Calculated properties

rev-vdW-DF2 predicts that Zn3As2 [P42/nmc] has a cell length a of 8.380 Å and a lattice parameter c of 11.796 Å. Experimentally, it has a = 8.316, c = 11.76 Å (Zn3P2 type).
LDA predicts that wurtzite BeO [P6_3mc, #186] has a cell length a of 2.665 Å and a lattice parameter c of 4.329 Å. Experimentally, it has a = 2.698, c = 4.379 Å (wurtzite).
vdW-DF-cx predicts that W5B21 (tungsten boride) [P6_3/m, #176] has a cell length a of 8.991 Å and a lattice parameter c of 6.340 Å.
rev-vdW-DF2 predicts that LaCuOTe [P4/nmm, #129] has a cell length a of 4.171 Å and a lattice parameter c of 9.286 Å. In experiments on it, a = 4.181, c = 9.342 Å (Rietveld refinement of powder diffraction).